formula & space group & method & volume [Å³/atom] & expt. \\
\hline
NbVSn4 & I4/mcm & r²SCAN & 21.9 & - \\
La$_{2}$Ni$_{2}$Ag$_{3}$ & C2/m & r²SCAN & 20.3 & - \\
silicon dioxide & C2/m & r²SCAN & 16.5 & SiO2 (P3121): volume = 12.58 Å³/atom (diffraction) \\
ZrCuZn$_{2}$ & Cmcm & r²SCAN & 15.4 & - \\
FeCo$_{5}$Ga$_{4}$ & P4/mmm & r²SCAN & 11.6 & - \\
FeInNpO$_{6}$ & P4$_{2}$nm & r2SCAN+U & 12.5 & - \\
C$_{15}$H$_{6}$F$_{3}$NO$_{6}$S & P$\bar{1}$ & r2SCAN+rVV10 & 10.8 & - \\
Nb$_{3}$SeS$_{3}$ & P6$_{3}$/m & r²SCAN & 20.6 & - \\